With rev-vdW-DF2, we obtain for cubic Laves phase LaAl2 (Fd-3m) an isotropic shear modulus of 46.0 GPa, an isotropic Young's modulus of 113 GPa, an isotropic Poisson's ratio of 0.228, an elastic constant C11 of 142 GPa, an elastic constant C12 of 33.0 GPa and an elastic constant C13 of 33.0 GPa. Experiment gives it a C11 of 144 GPa.
Calculations on CuBa₂TeO₆ (#12) with B3LYP (remark: it relaxed far from the starting structure; in its own antiferromagnetic order) yield a net moment of 0.00 μB/atom.
Calculations on orthorhombic beryllium aluminum oxide (Pnma) with PBE+D3 yield a bulk modulus of 222 GPa. In experiments on it, the bulk modulus is 242 GPa.
Calculations on orthorhombic Na$_{2}$Ga$_{2}$GeS$_{6}$ (Fdd2) with PBE yield a lattice constant a of 12.652 Å, a lattice constant b of 22.982 Å and a lattice constant c of 7.461 Å. Measurements on it find a = 12.405, b = 22.73, c = 7.274 Å (single crystal, 293 K, single-crystal X-ray diffraction, on the paper's own axes).